{"compound": "MgCrSi₂O₆", "space_group": "C2/c, no. 15", "method": "r²SCAN+U", "linear pressure coefficient of E_g [meV/GPa]": 4.0, "computed band gap volume deformation potential [eV]": -0.40, "computed hydrostatic deformation potential of the lowest direct gap (dE/d ln V) [eV]": -0.40, "d(log moment)/d(log volume)": 0.04, "bulk modulus [GPa]": 102, "experiment": "bulk modulus 133 GPa (clinopyroxene HP-C2/c, high-pressure phase)"}
{"compound": "Pr2NiO4", "space_group": "I4/mmm", "method": "r²SCAN+U", "remark": "4f levels left out; 4f moments left out", "linear pressure coefficient of E_g [meV/GPa]": -35.1, "computed band gap volume deformation potential [eV]": 5.86, "computed hydrostatic deformation potential of the lowest direct gap (dE/d ln V) [eV]": 4.64, "d(log moment)/d(log volume)": 0.11, "bulk modulus [GPa]": 167}
{"compound": "aluminum niobate", "space_group": "P2/c, no. 13", "method": "r2SCAN", "linear pressure coefficient of E_g [meV/GPa]": 10.0, "computed band gap volume deformation potential [eV]": -2.10, "bulk modulus [GPa]": 211}
{"compound": "nickel iridium fluoride NiIrF₆", "space_group": "P3̄1c, no. 163", "method": "r²SCAN+U", "linear pressure coefficient of E_g [meV/GPa]": -3.3, "computed band gap volume deformation potential [eV]": 0.20, "computed hydrostatic deformation potential of the lowest direct gap (dE/d ln V) [eV]": 0.16, "d(log moment)/d(log volume)": -0.01, "bulk modulus [GPa]": 60.7}
{"compound": "Sr₄MgFe₂O₆S₂", "space_group": "P4̄m2, no. 115", "method": "r2SCAN", "linear pressure coefficient of E_g [meV/GPa]": -16.4, "computed band gap volume deformation potential [eV]": 1.46, "computed hydrostatic deformation potential of the lowest direct gap (dE/d ln V) [eV]": 1.15, "d(log moment)/d(log volume)": 0.17, "bulk modulus [GPa]": 89.1}
{"compound": "yttrium magnesium cobalt oxide Y₂MgCoO₆", "space_group": "R3̄, no. 148", "method": "r²SCAN+U", "linear pressure coefficient of E_g [meV/GPa]": -9.2, "computed band gap volume deformation potential [eV]": 1.48, "computed hydrostatic deformation potential of the lowest direct gap (dE/d ln V) [eV]": 1.48, "d(log moment)/d(log volume)": 1.09, "bulk modulus [GPa]": 162}
{"compound": "calcium iridium fluoride CaIrF₆", "space_group": "R3̄, no. 148", "method": "r2SCAN", "linear pressure coefficient of E_g [meV/GPa]": -4.5, "computed band gap volume deformation potential [eV]": 0.05, "computed hydrostatic deformation potential of the lowest direct gap (dE/d ln V) [eV]": 0.25, "d(log moment)/d(log volume)": 0.01, "bulk modulus [GPa]": 12.1}
{"compound": "C₂H₇N", "space_group": "P2₁/c, no. 14", "method": "r²SCAN+rVV10", "linear pressure coefficient of E_g [meV/GPa]": 341, "computed band gap volume deformation potential [eV]": -3.56, "computed hydrostatic deformation potential of the lowest direct gap (dE/d ln V) [eV]": -3.51, "bulk modulus [GPa]": 10.4}
{"compound": "manganese vanadium fluoride MnVF₅", "space_group": "C2/c, no. 15", "method": "r²SCAN+U", "linear pressure coefficient of E_g [meV/GPa]": -11.6, "computed band gap volume deformation potential [eV]": 1.01, "computed hydrostatic deformation potential of the lowest direct gap (dE/d ln V) [eV]": 1.00, "d(log moment)/d(log volume)": 0.02, "bulk modulus [GPa]": 86.8}
{"compound": "SrRhAsO6", "space_group": "P312", "method": "r2SCAN", "linear pressure coefficient of E_g [meV/GPa]": 2.8, "computed band gap volume deformation potential [eV]": -0.29, "computed hydrostatic deformation potential of the lowest direct gap (dE/d ln V) [eV]": -0.29, "d(log moment)/d(log volume)": 0.09, "bulk modulus [GPa]": 104}
{"compound": "silver hafnium fluoride Ag₂HfF₆", "space_group": "P4₂/mnm, no. 136", "method": "r2SCAN", "linear pressure coefficient of E_g [meV/GPa]": -44.9, "computed band gap volume deformation potential [eV]": 2.15, "computed hydrostatic deformation potential of the lowest direct gap (dE/d ln V) [eV]": 2.15, "bulk modulus [GPa]": 47.8}
{"compound": "magnesium osmium hydride Mg₂OsH₆", "space_group": "Fm3̄m, no. 225", "method": "r2SCAN", "linear pressure coefficient of E_g [meV/GPa]": 16.7, "computed band gap volume deformation potential [eV]": -1.40, "computed hydrostatic deformation potential of the lowest direct gap (dE/d ln V) [eV]": -1.46, "bulk modulus [GPa]": 83.8}
{"compound": "indium molybdenum oxide InMoO₄", "space_group": "P3̄m1, no. 164", "method": "r²SCAN+U", "linear pressure coefficient of E_g [meV/GPa]": -268, "computed band gap volume deformation potential [eV]": 9.14, "computed hydrostatic deformation potential of the lowest direct gap (dE/d ln V) [eV]": 8.70, "bulk modulus [GPa]": 34.1}
{"compound": "BaCo(CO₃)₂", "space_group": "P1̄, no. 2", "method": "r²SCAN+U", "linear pressure coefficient of E_g [meV/GPa]": -3.3, "computed band gap volume deformation potential [eV]": 0.23, "computed hydrostatic deformation potential of the lowest direct gap (dE/d ln V) [eV]": 0.23, "d(log moment)/d(log volume)": 0.02, "bulk modulus [GPa]": 69.1}
{"compound": "ThSe2", "space_group": "Pnma", "method": "r²SCAN+rVV10", "linear pressure coefficient of E_g [meV/GPa]": -51.8, "computed band gap volume deformation potential [eV]": 4.51, "computed hydrostatic deformation potential of the lowest direct gap (dE/d ln V) [eV]": 4.51, "bulk modulus [GPa]": 87.0}
{"compound": "wurtz-stannite Li₂CdGeS₄", "method": "r2SCAN", "linear pressure coefficient of E_g [meV/GPa]": 68.4, "computed band gap volume deformation potential [eV]": -2.87, "computed hydrostatic deformation potential of the lowest direct gap (dE/d ln V) [eV]": -2.87, "bulk modulus [GPa]": 41.9}
{"compound": "MnSb₂F₈", "space_group": "C2/m, no. 12", "method": "r²SCAN+U+rVV10", "linear pressure coefficient of E_g [meV/GPa]": -22.2, "computed band gap volume deformation potential [eV]": 0.83, "computed hydrostatic deformation potential of the lowest direct gap (dE/d ln V) [eV]": 0.53, "d(log moment)/d(log volume)": 0.00, "bulk modulus [GPa]": 37.3}
{"compound": "BiSbTeSe2", "space_group": "R3m", "method": "r²SCAN+rVV10", "linear pressure coefficient of E_g [meV/GPa]": -108, "computed band gap volume deformation potential [eV]": 3.32, "computed hydrostatic deformation potential of the lowest direct gap (dE/d ln V) [eV]": 3.32, "bulk modulus [GPa]": 30.8, "experiment": "BiSbTeSe2 (alloy, R-3m): bulk modulus 46.5 GPa (high-pressure X-ray diffraction)"}
{"compound": "NaMo₂O₂(PO₄)(P₂O₇)", "space_group": "P2₁/c, no. 14", "method": "r²SCAN+U", "linear pressure coefficient of E_g [meV/GPa]": 4.6, "computed band gap volume deformation potential [eV]": -0.25, "computed hydrostatic deformation potential of the lowest direct gap (dE/d ln V) [eV]": -1.83, "d(log moment)/d(log volume)": 0.09, "bulk modulus [GPa]": 54.2}
{"compound": "K₄GeO₃(NH₂)₂", "space_group": "P2₁/c, no. 14", "method": "r2SCAN", "linear pressure coefficient of E_g [meV/GPa]": 164, "computed band gap volume deformation potential [eV]": -4.35, "computed hydrostatic deformation potential of the lowest direct gap (dE/d ln V) [eV]": -4.48, "bulk modulus [GPa]": 26.5}
{"compound": "CsNaS", "space_group": "P4/nmm", "method": "r²SCAN+rVV10", "linear pressure coefficient of E_g [meV/GPa]": -52.1, "computed band gap volume deformation potential [eV]": 1.29, "computed hydrostatic deformation potential of the lowest direct gap (dE/d ln V) [eV]": 1.11, "bulk modulus [GPa]": 24.7}
{"compound": "C18H30CoN8O10", "space_group": "P-1", "method": "r²SCAN+rVV10", "linear pressure coefficient of E_g [meV/GPa]": -34.8, "computed band gap volume deformation potential [eV]": 0.61, "computed hydrostatic deformation potential of the lowest direct gap (dE/d ln V) [eV]": 0.57, "bulk modulus [GPa]": 17.5}
{"compound": "strontium platinum phosphide SrPt₄P₆", "space_group": "C2/c, no. 15", "method": "r2SCAN", "linear pressure coefficient of E_g [meV/GPa]": 1.0, "computed band gap volume deformation potential [eV]": -0.15, "computed hydrostatic deformation potential of the lowest direct gap (dE/d ln V) [eV]": -0.94, "bulk modulus [GPa]": 154}
{"compound": "PdC₄N₂H₆Br₂", "space_group": "P2₁/c, no. 14", "method": "r²SCAN+rVV10", "linear pressure coefficient of E_g [meV/GPa]": 17.6, "computed band gap volume deformation potential [eV]": -0.20, "computed hydrostatic deformation potential of the lowest direct gap (dE/d ln V) [eV]": -0.24, "bulk modulus [GPa]": 11.5}